DFT results

* Ga₄Sb₃P (space group #215): DFT-PBE DOS within ~0.4 eV of EF 0.033 states/eV per atom
* β-Si3N4 (space group P63/m), neutral Si vacancy, 28-atom cell: DFT-PBEsol mean outward displacement of first-shell atoms from the defect site 0.109 Å, maximum displacement of a host atom from its unrelaxed position 0.163 Å
* ZrSeTe (space group P3m1), neutral Se vacancy, 27-atom cell, from the pure elements: SCAN (remark: doubtful: it includes the strain energy of another functional's geometry) defect formation energy 3.51 eV
* NiP2SnSe6 (space group C2): rev-vdW-DF2 unit-cell edge length a 6.487 Å, lattice parameter b 11.25 Å, c 6.931 Å, calculated density 4.904 g cm⁻³, average distance from each atom to its closest neighbor 2.350 Å, angle β between the conventional lattice vectors a and c 107.4 °
* Ba₂HfPbO₆ (space group #123): DFT-PBEsol atomic volume 15.0 Å³ per atom
* SnGeO₄(010) surface (space group #14), thickness t = 4.6 Å: DFT-PBEsol IP 8.19 eV
* rh-In₂O₃(0001) surface, thickness t = 9.8 Å: PBE0@PBE IP 7.98 eV; vs experimental value: In2O3 (Ia-3): ionisation energy = 8.15 eV
* BaSr₂Si₆N₂O₁₂ (space group #147): DFT-PBEsol directionally averaged hole effective mass (harmonic mean) 2.092 mₑ, E_mix (ref. Ba₃Si₆N₂O₁₂ and Sr₃Si₆N₂O₁₂, both P3̄) 2.685 meV per atom
* SiSn (space group #25): DFT-PBEsol unit-cell edge length a 4.212 Å, lattice parameter b 4.248 Å, c 11.99 Å, calculated density 4.544 g cm⁻³, average distance from each atom to its closest neighbor 2.552 Å, shortest distance between non-H atoms 2.437 Å
* TiN(001) surface, thickness t = 6.3 Å: DFT-r2SCAN WF 2.66 eV; vs experimental value: TiN (Fm-3m): work function = 3.75 eV
* Sb₄S₃Te₃, S_{Sb}[0] center (next to 2 S and 4 Te) in a sheet, supercell of 20 atoms: DFT-PBEsol out-of-plane distance between the outermost atoms 7.568 Å, mean outward displacement of first-shell atoms from the defect site 0.217 Å, maximum displacement of a host atom from its unrelaxed position 1.113 Å
* CdH2O2 (space group P-3m1): r²SCAN+rVV10 atomic volume 9.7 Å³ per atom; vs experimental value: CdH2O2 (Cm): volume = 9.85 Å³/atom (diffraction)